Calculations on orthorhombic CGe2O6 [C222] (at 7.5 GPa) with HSE06@PBE yield a calculated lowest direct bandgap of 5.540 eV.
Calculations on rhombohedral InN4Sc2Y [R3m] (-3.6% biaxial strain in the (0001) plane) with GGA-PBEsol yield a calculated lowest direct bandgap of 1.150 eV.
Calculations on orthorhombic O5Ta2 [Cmmm] (-0.5% biaxial strain in the (001) plane) with HSE06@PBE yield a calculated lowest direct bandgap of 4.550 eV. In the lab, unstrained O5Ta2 (Amm2) shows a band gap of 4.0 eV (powder, diffuse reflectance).
Calculations on HfZrO4 [P-4m2] (+2.4% biaxial strain in the (001) plane) with LDA yield a calculated lowest direct bandgap of 3.763 eV.
Calculations on monoclinic O2Zr (-2.25% biaxial strain in the (010) plane, other dimensions held) with WC yield a calculated lowest direct bandgap of 3.949 eV. Experiment gives unstrained O2Zr (monoclinic, P21/c) a smallest direct gap of 5.3 eV (electron energy loss spectroscopy).
Calculations on hexagonal ordered InGa0.5Al0.5O3 [P-6m2] (-1% biaxial strain in the (0001) plane) with HSE06 yield a calculated lowest direct bandgap of 3.624 eV.
With HSE06, we obtain for rock salt GeSe a calculated lowest direct bandgap of 0.178 eV. In experiments on GeSe (Pnma), the smallest direct gap is 1.15 eV (single crystal, room-temperature absorption).
Calculations on hexagonal ordered Ge0.75Si0.25 [P-6m2] (-1% uniaxial strain along [0001]) with PBE0 yield a calculated lowest direct bandgap of 1.326 eV.